Simulation summary

| Crystal | Symmetry | Case | Method | Remark | Result | observed |
|---|---|---|---|---|---|---|
| Fe5Co2Pt2Ni | P4/mmm | Ag substituting for Fe (next to 4 Fe, 4 Ni and 4 Pt), 10% Ag | PBEsol | - | DOS near EF (about ±0.4 eV) 0.872 states/eV per atom; spin polarization ratio near the Fermi energy -52.55 %; net μ_spin per cell 34.25 μ_B; max. atomic spin moment ms 3.039 μ_B | - |
| (11-20)-oriented LiBC surface | P63/mmc, #194 | slab thickness = 4.1 Å | LDA | doubtful: it includes the strain energy of another functional's geometry | surface energy 3.4 J m-2 | - |
| MoSeTe | Pmn21 | sheet, 1 layer | r2SCAN | doubtful: it includes the strain energy of another functional's geometry | enthalpy of formation -0.4 eV/atom | - |
| Si-I | - | - | LDA | - | volume per atom 20 Å³/atom | volume = 20.02 Å³/atom (300 K, diffraction) |
| NaLuS2 | R-3m, #166 | point defect Bi_S, 1 of 14 replaced | PBEsol | - | net μ_spin per cell 0.999 μ_B; max. atomic spin moment ms 0.303 μ_B | - |
| (110)-oriented B3 AlP surface | - | slab thickness = 7.8 Å | HSE06@PBE | - | electron affinity χ 4.1 eV | - |
| CdMnCl4 | C2/m, #12 | two-dimensional crystal, number of layers: 2 | rev-vdW-DF2 | - | ionization energy 6.5 eV | - |
| baddeleyite (ZrO2) | - | (010) face, slab thickness = 5.2 Å | LDA | - | ionization energy 4.2 eV | - |
| α-SnO | P4/nmm, #129 | two-dimensional crystal, number of layers: 4 | optB88-vdW | - | cleavage energy Ecl 0.4 J m-2 | - |
| SiC | P63/mmc, #194 | - | PBEsol | - | enthalpy of formation 0.5 eV/atom | SiC (phase not stated): formation enthalpy = -65.3 kJ/mol, or -0.338 eV/atom (298 K) |
| ordered Si0.5Ge0.5O2 | F-43m, #216 | - | MACE-MPA-0 (machine-learned potential) | - | volume per atom 19 Å³/atom | - |
| (110)-oriented MgAgAs-type YAuPb surface | - | slab thickness = 4.8 Å | PET-MAD-S 1.6 (machine-learned potential) | - | surface energy 1.1 J m-2 | - |
| HfSi2 | C2/c, #15 | point defect Al_Si (next to 4 Hf and 4 Si), 1 of 20 replaced | PBEsol | - | DOS near EF (about ±0.4 eV) 0.223 states/eV per atom | - |
| GeSb2STe3 | - | point defect Sb_S× in a sheet, supercell of 28 atoms | PBEsol | doubtful | vacuum work function 4.6 eV | - |
| (010)-oriented YNiC2 surface | Amm2, #38 | slab thickness = 6.7 Å | MACE-MPA-0 (machine-learned potential) | - | surface energy 2.2 J m-2 | - |
| LiCu3In2 | P-3m1 | - | optB88-vdW | - | DOS near EF (about ±0.4 eV) 0.367 states/eV per atom | - |